Simulation summary

orthorhombic Si₂N₂O [Cmc2₁, No. 36], (010) biaxial strain, ε = -1.2% by DFT-PBEsol (remark: without LO-TO splitting) => highest zone-center phonon 1076 cm⁻¹
Sr2CrN3 [P-1], at 3 GPa by DFT-r2SCAN => electron effective mass 1.34 electron masses
monoclinic Rh₂Ag₃LiO₆ [C2/m, No. 12], +4.5% [001] uniaxial strain by MACE-MPA-0 (machine-learned potential) => volume 13.0 Å³ per atom
Y2ScInN4 [R3m], -1.5% biaxial strain in the (0001) plane by PET-OMat-S (machine-learned potential) => volume 13.2 Å³ per atom
NbWSi [P-62m] by DFT-PBEsol => density 11.12 g/cm³, mean distance to the nearest neighbour 2.553 Å, lattice constant a 6.904 Å, lattice constant c 3.309 Å, mean distance from the W site to its 12 nearest neighbours 2.814 Å
BaMnO3 [R3m], +4.5% biaxial strain in the (0001) plane, other dimensions held by optB88-vdW => largest spin moment on one atom 2.549 μB; vs experiment: unstrained BaMnO3 (hexagonal, P63/mmc): ordered moment 3 μB (for Mn, 1.8 K)
orthorhombic tridymite (SiO₂) [C222₁, No. 20], +1.5% biaxial strain parallel to (001), zero out-of-plane strain by HSE06@PBE => computed band gap 7.36 eV; vs experiment: unstrained SiO2 (α-quartz, P3121): band gap 8.9 eV
WGe2 [I4/mmm], -1.5% uniaxial strain along [001] by DFT-PBEsol => volume 14.8 Å³ per atom
orthorhombic In₂O₃ [Pnma, No. 62] by optB88-vdW (remark: doubtful: it includes the strain energy of another functional's geometry) => energy relative to the Pbca structure 179.6 meV/atom
2H-WSe₂, (0001) biaxial strain, ε = +3% by PBE+D3(BJ) => strain normal to the (0001) plane -1.102 %
hexagonal LiAgO [P6₃/mmc, No. 194], lattice parameters set to NaLiO values by WC (remark: doubtful) => density of states within about 0.2 eV of the Fermi level 0.135 states/eV per atom
tetragonal Cd₆HfCa [P4/mmm, No. 123], +0.8% [100] uniaxial strain by RPBE => density of states within about 0.2 eV of the Fermi level 0.587 states/eV per atom
tetragonal Ni₃Pt₃Fe₂ [P-4m2, No. 115], (001) biaxial strain, ε = -2% by DFT-PBEsol => strain normal to the (001) plane 2.239 %
tetragonal TaFeBa₂O₆ [P4/mmm, No. 123] by LAK (remark: not the ground state) => density of states within about 0.2 eV of the Fermi level 0.091 states/eV per atom, spin polarisation near the Fermi level -56.37 %, largest spin moment on one atom 4.105 μB
NiAs-type CrSb [P63/mmc] by SevenNet-l3i5 (machine-learned potential) => volume 20.5 Å³ per atom; vs experiment: volume 19.88 Å³/atom (diffraction)
fcc Ti, +3% biaxial strain parallel to (110), zero out-of-plane strain by DFT-PBEsol => density of states within about 0.2 eV of the Fermi level 1.762 states/eV per atom, mean Fermi velocity 3.314 10⁵ m/s, energy relative to the unstrained cell 20.09 meV/atom, mean in-plane stress, positive in tension 7.002 GPa
monoclinic NiCo₂Li₃O₆ [C2/m, No. 12], +1.6% biaxial strain parallel to (001), zero out-of-plane strain by DFT-PBEsol => magnetic moment 0.08 μB per atom
InAuPdSb [F-43m] by PET-OMat-S (machine-learned potential) (remark: without LO-TO splitting) => highest zone-center phonon 107 cm⁻¹
tetragonal Ti₂CoNaO₆ [P4mm, No. 99] by PBE+U => computed gap between filled and empty bands at the mesh's k-points, which can be wider than the band gap (0 if under 0.1 eV) 1.57 eV
Pt4Co2Ge3 [Amm2], -1% biaxial strain in the (001) plane by DFT-PBE => volume 14.5 Å³ per atom
trigonal Hg₂SSe [P3m1, No. 156] by PET-MAD-S 1.6 (machine-learned potential) (remark: without LO-TO splitting) => highest zone-center phonon 263 cm⁻¹
monoclinic IrMoGe₂ [P2₁, No. 4] by PW91 => density of states within about 0.2 eV of the Fermi level 0.647 states/eV per atom
galena (PbS) [Fm-3m] by DFT-PBE => lattice constant a 5.999 Å, density 7.360 g/cm³, mean distance to the nearest neighbour 3.000 Å; vs experiment: a = 5.94 Å (300 K), density 7500 kg/m³, or 7.5 g/cm³ (cubic, 299 K)
trigonal TiSi₃C₄ [P3m1, No. 156] by TPSS => computed band gap 0.91 eV